{"formula": "orthorhombic SrIrFe", "sg": "Imma", "xc": "DFT-LDA", "density of states within about 0.2 eV of the Fermi level [states/eV per atom]": 0.931, "spin polarisation near the Fermi level [%]": -56.09, "largest spin moment on one atom [μB]": 2.607}
{"formula": "tetragonal FeIr4In3", "sg": "P4/mmm", "xc": "r2SCAN+SOC", "density of states within about 0.2 eV of the Fermi level [states/eV per atom]": 0.372, "largest spin moment on one atom [μB]": 3.429, "largest orbital moment on one atom, in size [μB]": 0.091}
{"formula": "Fe2P-type Pt2Ge", "sg": "P-62m", "xc": "SCAN+rVV10", "energy of formation [eV/atom]": -0.42}
{"formula": "rhombohedral Pb2SeBr2", "sg": "R-3m", "xc": "HLE17", "computed smallest direct gap [eV]": 2.259}
{"formula": "ZnHfO3", "sg": "R-3", "xc": "r²SCAN", "volume [Å³/atom]": 11.5}
{"formula": "cubic CsNbCl6", "sg": "F-43m", "xc": "HSE", "remark": "doubtful", "hole mass (harmonic mean over directions) [m_e]": 2.841}
{"formula": "perovskite SrBiO3", "case": "(010)-plane biaxial strain: +3%", "xc": "r2SCAN-L", "hole mass (harmonic mean over directions) [m_e]": 1.104, "median energy of the optical transitions [eV]": 3.070, "energy relative to the unstrained cell [meV/atom]": 14.50, "mean in-plane stress, positive in tension [GPa]": 4.957}
{"formula": "hexagonal PdS", "sg": "P63/mmc", "xc": "BEEF-vdW", "remark": "doubtful: the cell is unstable against strain in DFT", "elastic constant C11 [GPa]": 110.6, "elastic constant C12 [GPa]": 124.4, "elastic constant C13 [GPa]": 91.38, "elastic constant C33 [GPa]": 175.9, "elastic constant C44 [GPa]": -0.63}
{"formula": "orthorhombic PtNi7B4", "sg": "Cmm2", "xc": "optB86b-vdW", "density of states within about 0.4 eV of the Fermi level [states/eV per atom]": 0.637}
{"formula": "monoclinic CsBi4Te6", "sg": "C2/m", "case": "(100)-plane biaxial strain: -1%", "xc": "HSE", "longest distance from Bi to its first shell of neighbours [Å]": 3.561, "strain normal to the (100) plane [%]": 0.531}
{"formula": "rhombohedral KTlPb2Br6", "sg": "R3", "xc": "GGA-PBEsol", "onset of strong absorption (10 per μm) [eV]": 2.901, "reflectance at 589 nm [%]": 19.02, "refractive index at 589 nm": 2.546, "extinction coefficient at 589 nm": 0.001, "refractive index at 193 nm": 1.171, "extinction coefficient at 193 nm": 1.302}
{"formula": "orthorhombic Hf2TiCrN4", "sg": "Pmm2", "xc": "HSE", "largest spin moment on one atom [μB]": 2.997}
{"formula": "rhombohedral MgMn4SeTe4", "sg": "R3m", "xc": "GGA-PBEsol", "largest spin moment on one atom [μB]": 4.331}
{"formula": "rhombohedral TlFeCl6", "sg": "R-3", "case": "↑↑↓ spin order", "xc": "LDA+U", "net moment [μB/atom]": 0.21}
{"formula": "CuNb", "sg": "Pm-3m", "case": "on the lattice of CuZr", "xc": "r²SCAN", "density of states within about 0.2 eV of the Fermi level [states/eV per atom]": 0.673, "mean Fermi velocity [10⁵ m/s]": 3.362}
{"formula": "monoclinic YIrIn", "sg": "C2/m", "xc": "r²SCAN", "mean distance from the Ir site to its 9 nearest neighbours [Å]": 2.858}
{"formula": "Cs4PtO4", "sg": "C2/m", "case": "+3% biaxial strain in the (001) plane, other dimensions held", "xc": "BLYP", "computed band gap [eV]": 0.00}
{"formula": "tetragonal CrV2CN2", "sg": "I4/mmm", "case": "lattice parameters set to CrNb2CN2 values", "xc": "GGA-PBEsol", "density of states within about 0.2 eV of the Fermi level [states/eV per atom]": 0.647, "spin polarisation near the Fermi level [%]": 3.39, "largest spin moment on one atom [μB]": 1.848}
{"formula": "hexagonal SrPdCu4", "sg": "P-6m2", "xc": "r²SCAN", "energy of formation [eV/atom]": -0.20}
{"formula": "trigonal MgHg2SSe2", "sg": "P3m1", "xc": "r2SCAN+rVV10", "remark": "doubtful: it includes the strain energy of another functional's geometry", "energy of formation [eV/atom]": -0.55}
{"formula": "ZrNbGaC", "sg": "P3m1", "xc": "GGA-PBEsol", "energy of formation [eV/atom]": -0.72}
{"formula": "orthorhombic SeO2", "sg": "Pmc21", "case": "(100)-plane biaxial strain: +0.75%", "expt.": "unstrained SeO2 (P42/mbc): volume 14.58 Å³/atom (139 K, diffraction)", "xc": "r2SCAN+D3(BJ)", "volume [Å³/atom]": 14.2}
{"formula": "rhombohedral Ga", "sg": "R-3m", "case": "(0001)-plane biaxial strain: -0.75%", "xc": "r²SCAN", "density of states within about 0.4 eV of the Fermi level [states/eV per atom]": 0.216, "mean in-plane stress, positive in tension [GPa]": -0.969}
{"formula": "hexagonal Ga4SbAs3", "sg": "P63mc", "case": "lattice parameters set to Ga4SbP3 values", "xc": "r²SCAN", "elastic constant C33 [GPa]": 196.1, "elastic constant C44 [GPa]": 35.94, "Poisson's ratio (Hill average)": 0.300, "longitudinal speed of sound in a polycrystal [km/s]": 5.202, "transverse speed of sound in a polycrystal [km/s]": 2.780, "elastic Debye temperature [K]": 329.0}